DFT results

crystal, symmetry, method, cell volume per atom [Å³ per atom], measured
cubic Ag2O, Pn-3m, DFT-r2SCAN, 17.9, volume 17.98 Å³/atom (diffraction)